compound  space group  system  method  remark  highest phonon wavenumber at q = 0 (without LO–TO splitting) [cm^-1]  experiment
Si5Sn  I-4m2  -  PBEsol  without LO-TO splitting  476  -
BaCdCO3F2  P63/m  on the lattice of BaZnCO3F2  r²SCAN+D4  without LO-TO splitting  1501  -
1T-TiSe2  -  -  rVV10  without LO-TO splitting  282  -
CdGa4Sb4Te  R3m  in the unit cell of CdGa4Bi4Te  r2SCAN  without LO-TO splitting  199  -
MgPb2SnS4  P2/m  -1.2% uniaxial strain along [100]  PET-OMat-S (machine-learned potential)  without LO-TO splitting  235  -
Co2Sn2Ge  P-3m1  -  PBEsol  without LO-TO splitting  208  -
MnZn2CoSe4  P-42m  -  r2SCAN  without LO-TO splitting  255  -
LaAuSeTe  R-3m  -  PBEsol  without LO-TO splitting  173  -
MgCd2HgSe4  Amm2  -  PBEsol  without LO-TO splitting  274  -
NbWS2Te2  P-6m2  -  r²SCAN+rVV10  without LO-TO splitting  375  -
Ti2C  P-3m1  -  PBEsol  without LO-TO splitting  638  -
tetragonal LaVO4  -  under an applied pressure of 4.5 GPa  PBEsol  without LO-TO splitting  896  LaVO4 (monazite, P21/c) at ambient pressure: highest zone-centre phonon = 881 cm⁻¹ (infrared)
TaCu5Al4  P4/mmm  -  PET-OMat-S (machine-learned potential)  without LO-TO splitting  308  -
YPd  Cmcm  uniaxial strain ∥ [010]: -1.2%  PBEsol  without LO-TO splitting  178  -
RuPtZnAl  F-43m  -  HISS  without LO-TO splitting  313  -
MgHg3Se4  P-43m  -  PET-OMAD-S (machine-learned potential)  without LO-TO splitting  267  -
AgIrS2  R-3m  -  MACE-MPA-0+D3(BJ) (machine-learned potential)  without LO-TO splitting  289  -
KVOBr3Cl  P1  -  PBEsol  without LO-TO splitting  954  -
Li2SrCaBi2  P-3m1  -  PET-MAD-S 1.6 (machine-learned potential)  without LO-TO splitting  354  -
orthorhombic BaTiO3  -  [100]–[001] shear strain: +3.38%  r2SCAN  without LO-TO splitting  559  unstrained BaTiO3 (Amm2): highest zone-centre phonon = 532 cm⁻¹ (Raman scattering)
zinc-blende MgTe  -  -  PBEsol  without LO-TO splitting  240  MgTe (phase not stated): zone-centre TO phonon = 235 cm⁻¹ (300 K, Raman spectroscopy)
HfVAl2  P4/mmm  -  PBEsol  without LO-TO splitting  326  -
ZrP2O6F2  P-3m1  +1% (0001) biaxial strain  SevenNet-0+D3(BJ) (machine-learned potential)  without LO-TO splitting  1075  -
Cu2Al3  P-3m1  uniaxial strain ∥ [11-20]: +2%  EAM (force field)  without LO-TO splitting  402  -
Ti2SiC  P4/mmm  -  PBEsol  without LO-TO splitting  548  -
HfNbPtS6  P3m1  -  rVV10  without LO-TO splitting  351  -
PbHg3S4  I-42m  -  PBEsol  without LO-TO splitting  271  -
BaSbAsO6  P312  under an applied pressure of 8 GPa  SevenNet-l3i5+D3(BJ) (machine-learned potential)  without LO-TO splitting  722  -
Rh2In3  P-3m1  under an applied pressure of 4 GPa  PET-OMat-S (machine-learned potential)  without LO-TO splitting  201  -
B3 BeS  -  uniaxial strain ∥ [001]: +2%, transverse dimensions constant  PBEsol  without LO-TO splitting  563  -
InGa5Bi6  P3m1  at 8 GPa  optPBE-vdW  without LO-TO splitting  210  -
IrGa2  Fm-3m  -  PBEsol  without LO-TO splitting  189  -